{"compound": "ordered Si0.25Ge0.75O2", "space_group": "Immm, no. 71", "system": "biaxially strained by -1% in the (001) plane", "method": "PBE", "effective mass of electrons [m0]": 0.28}
{"compound": "CaSnHf2O6", "space_group": "P4/mmm, no. 123", "system": "constrained to the PbSnHf2O6 lattice", "method": "HSE06@PBE", "calculated lowest direct band-gap energy E_dir [eV]": 4.032}
{"compound": "rhombohedral LiNbO3", "space_group": "R3c, no. 161", "method": "PBEsol", "volume [Å^3/atom]": 10.5, "observed": "volume = 10.62 Å³/atom (293 K, diffraction)"}
{"compound": "cubic double perovskite Sr2CrReO6", "method": "PBE", "remark": "doubtful", "volume [Å^3/atom]": 12.2}
{"compound": "Co2PtAl", "space_group": "Pmmm, no. 47", "method": "PET-OMat-S (machine-learned potential)", "formation energy [eV atom⁻¹]": -0.28}
{"compound": "ordered CdSe0.5Te0.5", "space_group": "C2/m, no. 12", "method": "rev-vdW-DF2", "volume [Å^3/atom]": 27.8}
{"compound": "MoSe2", "system": "2D sheet, both in-plane lattice constants changed by +0.75%", "method": "PBEsol", "ionization energy [eV]": 5.39}
{"compound": "Ca3SiS", "space_group": "P3m1, no. 156", "method": "r²SCAN", "volume [Å^3/atom]": 28.4}
{"compound": "rock-salt NbC", "method": "PW91", "density of states within about 0.2 eV of the Fermi energy [states/eV per atom]": 0.363, "⟨v_F⟩ [10⁵ m/s]": 8.144}
{"compound": "ZrCl4", "space_group": "P2/c, no. 13", "method": "LDA", "remark": "doubtful", "harmonic average of the effective mass of holes over crystal directions [m0]": 1.361}
{"compound": "AgNbWO6", "space_group": "R3, no. 146", "method": "SevenNet-0 (machine-learned potential)", "elastic stiffness constant C11 [GPa]": 145.2, "elastic stiffness constant C12 [GPa]": 84.25, "elastic stiffness constant C13 [GPa]": 75.29, "elastic stiffness constant C33 [GPa]": 173.0, "elastic stiffness constant C44 [GPa]": -9.65}
{"compound": "LaScAl2O6", "space_group": "Fm-3m, no. 225", "method": "PBEsol", "elastic stiffness constant C44 [GPa]": 147.8, "Hill-averaged Poisson ratio": 0.229, "speed of sound (longitudinal, polycrystalline) [km s⁻¹]": 8.544, "transverse sound velocity v_t of the polycrystalline aggregate [km s⁻¹]": 5.067, "elastic Debye temperature θ_D [K]": 772.4}
{"compound": "InBi3Te3", "space_group": "R3m, no. 160", "system": "biaxially strained by +1% in the (0001) plane", "method": "PBE+D3(BJ)", "volume [Å^3/atom]": 32.4}
{"compound": "CuGaO2", "space_group": "P3m1, no. 156", "method": "SevenNet-0 (machine-learned potential)", "formation energy [eV atom⁻¹]": -1.08}
{"compound": "La2Co3", "space_group": "Cmce, no. 64", "system": "+3% strain along the [100] axis, no transverse cell relaxation", "method": "PBE", "density of states within about 0.2 eV of the Fermi energy [states/eV per atom]": 1.062, "degree of spin polarisation around E_F [%]": -29.06, "maximum spin magnetic moment on a single atom [Bohr magnetons]": 0.911, "strain energy per atom [meV per atom]": 6.387, "uniaxial tensile stress (negative in compression) [GPa]": 3.393, "observed": "unstrained La2Co3 (Cmce): ordered moment = 0.35 μB (powder, for Co, neutron diffraction)"}
{"compound": "BaSrTi2O6", "space_group": "P4/mmm", "system": "P4/mmm order with 33% unlike pairs", "method": "PBE", "remark": "doubtful: the cells may differ in a second way, such as a distortion that only some of them made, so their differences needn't come from the stated change", "energy relative to the ordered I4mm structure [meV per atom]": -1.581}
{"compound": "In2NP", "space_group": "P-4m2, no. 115", "method": "PET-MAD-S 1.6 (machine-learned potential)", "elastic stiffness constant C44 [GPa]": 49.72, "Hill-averaged Poisson ratio": 0.318, "hardness (Vickers, empirical estimate) [GPa]": 5.831, "speed of sound (longitudinal, polycrystalline) [km s⁻¹]": 5.046, "transverse sound velocity v_t of the polycrystalline aggregate [km s⁻¹]": 2.608, "elastic Debye temperature θ_D [K]": 319.8}
{"compound": "La3Al", "space_group": "Pm-3m, no. 221", "method": "MACE-MPA-0 (machine-learned potential)", "speed of sound (longitudinal, polycrystalline) [km s⁻¹]": 3.379, "transverse sound velocity v_t of the polycrystalline aggregate [km s⁻¹]": 2.003, "elastic Debye temperature θ_D [K]": 210.5, "observed": "Debye temperature = 160 K (single crystal, calorimetric, T^3 term of the low-temperature heat capacity in 5 T)"}
{"compound": "In2PAs", "space_group": "P-4m2", "system": "-1% biaxial strain in the (110) plane", "method": "GFN1-xTB (tight binding)", "remark": "without LO-TO splitting", "highest optical phonon frequency at Γ [1/cm]": 333}
{"compound": "ordered Mg0.5Cd0.5Se", "space_group": "R3m, no. 160", "system": "+1% (10-10) biaxial strain, out-of-plane dimension fixed", "method": "r²SCAN", "lowest zone-centre optic mode frequency (negative when imaginary) [1/cm]": 47.11, "⟨ε_∞⟩": 5.222, "zero-frequency electronic refractive index (directional average)": 2.285}
{"compound": "FePt", "space_group": "R-3m, no. 166", "system": "FM state", "method": "PBEsol", "a-axis length [Å]": 2.690, "lattice parameter c [Å]": 12.95, "ρ_calc [g/cm3]": 15.40, "average nearest-neighbour interatomic distance [Å]": 2.659, "observed": "FePt (P4/mmm): density = 15.5 g/cm³ (equiatomic permanent-magnet alloy)"}
{"compound": "ordered In0.5Ga0.5P0.5As0.5", "space_group": "R3m, no. 160", "method": "PBE", "a-axis length [Å]": 4.141, "lattice parameter c [Å]": 20.29, "ρ_calc [g/cm3]": 4.802, "average nearest-neighbour interatomic distance [Å]": 2.461}
{"compound": "NbSe2", "space_group": "R-3m, no. 166", "method": "rev-vdW-DF2", "remark": "without LO-TO splitting", "highest optical phonon frequency at Γ [1/cm]": 302}
{"compound": "TiPt3Al8", "space_group": "C222, no. 21", "method": "LDA", "calculated bandgap energy [eV]": 0.00}
{"compound": "Pb3Zr2SnO9", "space_group": "Cm, no. 8", "method": "PBEsol", "calculated lowest direct band-gap energy E_dir [eV]": 2.980}
{"compound": "Ba2ZrSnO6", "space_group": "P4/mmm, no. 123", "method": "rigid-ion Morse (force field)", "volume [Å^3/atom]": 14.4}
{"compound": "ordered GaAs0.25P0.75", "space_group": "P-43m, no. 215", "system": "-2.4% [110] uniaxial strain", "method": "PET-MAD-S 1.6 (machine-learned potential)", "volume [Å^3/atom]": 20.6}
{"compound": "CaMnSn", "space_group": "P4/nmm, no. 129", "method": "WC+SOC", "remark": "not the ground state", "density of states within about 0.2 eV of the Fermi energy [states/eV per atom]": 0.803, "maximum spin magnetic moment on a single atom [Bohr magnetons]": 3.434}
{"compound": "2H-AgGaO2", "space_group": "P63/mmc", "system": "-1.2% biaxial strain in the (0001) plane", "method": "PET-MAD-S 1.6+D3(BJ) (machine-learned potential)", "volume [Å^3/atom]": 11.6, "observed": "unstrained AgGaO2 (Pna21): volume = 13.59 Å³/atom (293 K, diffraction)"}
{"compound": "AuAlH4", "space_group": "Cmmm, no. 65", "method": "rev-vdW-DF2", "ρ_calc [g/cm3]": 5.673, "average nearest-neighbour interatomic distance [Å]": 1.631, "a-axis length [Å]": 5.419, "lattice constant b [Å]": 7.378, "lattice parameter c [Å]": 3.338, "avg. NN distance at the Al site (2 neighbors) [Å]": 1.599}
{"compound": "ordered CuIn0.75Al0.25O2", "space_group": "P2/m, no. 10", "method": "MACE-MPA-0 (machine-learned potential)", "bulk modulus [GPa]": 126}
{"compound": "Ni3PdGeSi3", "space_group": "Pm, no. 6", "method": "LDA", "avg. NN distance at the Ni site (10 neighbors) [Å]": 2.499}